{"compound": "Sc2AlRu3", "space_group": "No. 164", "method": "LAK", "remark": "doubtful: it includes the strain energy of another functional's geometry", "energy of mixing ΔE_mix (reference states: ScRu and AlRu, both in space group Pm-3m) [meV per atom]": 20.05}
{"compound": "Ba2SrPt3Sb3", "space_group": "No. 155", "method": "DFT-PBEsol", "length of lattice vector a [angstrom]": 7.843, "unit-cell edge length c [angstrom]": 14.20}
{"compound": "Hf2Ta3NbN6", "space_group": "No. 187", "system": "point defect Ta_{Hf}×, 48-atom cell", "method": "DFT-PBEsol", "DOS within ~0.4 eV of EF [states/eV per atom]": 0.268}
{"compound": "NbGe2", "space_group": "No. 153", "system": "point defect V_{Ge}×, 27-atom cell, Nb-rich", "method": "WC", "remark": "doubtful: it includes the strain energy of another functional's geometry", "formation enthalpy [eV]": 1.2}
{"compound": "(010) ordered Hf0.5Ti0.5O2 surface", "space_group": "No. 7", "system": "4.7 Å film", "method": "DFT-PBEsol", "surface energy [J/m^2]": 1.0}
{"compound": "Mo", "space_group": "Im-3m", "system": "Pb substituting for Mo, 1 in 32", "method": "LAK", "DOS within ~0.4 eV of EF [states/eV per atom]": 0.536}
{"compound": "(111) γ-FeSi2 surface", "system": "12.4 Å film", "measured": "FeSi2 (Cmce): work function = 4.7 eV (film, ultraviolet photoelectron spectroscopy)", "method": "RPBE", "WF [eV]": 4.9}
{"compound": "Na2Zn2AsSb", "space_group": "No. 99", "system": "point defect Na_{i}×, 24-atom cell", "method": "DFT-PBEsol", "maximum host-atom displacement [angstrom]": 0.430}
{"compound": "FePd", "space_group": "R-3m", "method": "MEAM (force field)", "B0 [GPa]": 169}
{"compound": "(010) TlSbSn2O6 surface", "space_group": "No. 38", "system": "8.6 Å film", "method": "DFT-PBEsol", "avg. NN distance rNN [angstrom]": 2.051, "slab thickness d between the centres of the outermost atoms [angstrom]": 9.698, "shortest interatomic distance [angstrom]": 1.983}
{"compound": "AgCu2Sn", "space_group": "No. 25", "system": "point defect Zn_{Sn} (site 2 of 2), 25% Zn", "method": "DFT-PBE", "DOS within ~0.4 eV of EF [states/eV per atom]": 0.283}
{"compound": "Ta2Br5Cl3", "space_group": "Cm", "system": "neutral Li interstitial, 30-atom cell, from the pure elements", "method": "r2SCAN+D3(BJ)", "remark": "doubtful: it includes the strain energy of another functional's geometry", "formation enthalpy [eV]": -2.0}
{"compound": "(0001) beta-Si3N4 surface", "space_group": "No. 176", "system": "4.4 Å film", "method": "HSE06@PBE", "IP [eV]": 6.8}
{"compound": "YScInN3", "space_group": "No. 156", "system": "point defect V_{Sc}× (site 2 of 2), 36-atom cell", "method": "PW91", "remark": "doubtful: the moment doesn't fit the electron count, so bands are partly filled on this k-mesh", "net μ_spin per cell [Bohr magnetons]": 2.225, "largest on-site spin moment [Bohr magnetons]": 0.290}
{"compound": "ordered Sn0.75Si0.25O2", "space_group": "No. 12", "method": "PBEsol+D3", "formation energy [eV atom⁻¹]": -1.9}
{"compound": "(11-20) ordered Mg0.5Cd0.5Te surface", "space_group": "No. 160", "system": "13.9 Å film", "method": "PBE+D3", "IP [eV]": 5.5}
{"compound": "(001) ZrVP surface", "space_group": "No. 62", "system": "3.9 Å film", "method": "DFT (LDA)", "remark": "doubtful: it includes the strain energy of another functional's geometry", "surface energy [J/m^2]": 2.8}
{"compound": "CsI3", "space_group": "Pnma", "system": "(001) surface, 5.0 Å film", "method": "DFT-PBE", "IP [eV]": 6.0}
{"compound": "ScAlN2", "space_group": "P4/mmm", "system": "(110) surface, 12.9 Å film", "method": "DFT-r2SCAN", "electron affinity [eV]": 2.1}
{"compound": "NaCl-type NaBr", "measured": "volume = 26.65 Å³/atom (305 K, diffraction)", "method": "DFT-PBEsol", "average volume per atom [Å3/atom]": 26}
{"compound": "ordered ZnS0.5Se0.5", "space_group": "No. 156", "system": "point defect I_{Se} (site 2 of 2), 1 in 8", "method": "DFT-PBEsol", "substitutional energy [eV]": 2.0}
{"compound": "(10-11) Sn4As3 surface", "space_group": "No. 166", "system": "10.6 Å film", "method": "DFT-PBEsol", "DOS within ~0.2 eV of EF [states/eV per atom]": 0.412}
{"compound": "Fe4NiPd3B8", "space_group": "No. 8", "method": "MACE-MPA-0 (machine-learned potential)", "polycrystalline shear modulus in the Voigt-Reuss-Hill approximation [GPa]": 64.32, "isotropic Young's modulus in the Voigt–Reuss–Hill (VRH) scheme [GPa]": 173.6, "ω_max(Γ) of the simulation cell [1/cm]": 641.0, "energy of mixing ΔE_mix (reference states: FeNiB2 and FePdB2, both in space group Pmn21) [meV per atom]": 16.27}
{"compound": "CdZnW2O8", "space_group": "No. 3", "method": "HSE06@PBE", "calculated widest band gap in the vicinity of the Fermi level [eV]": 4.642, "calculated electronic gap between occupied and empty levels [eV]": 4.642}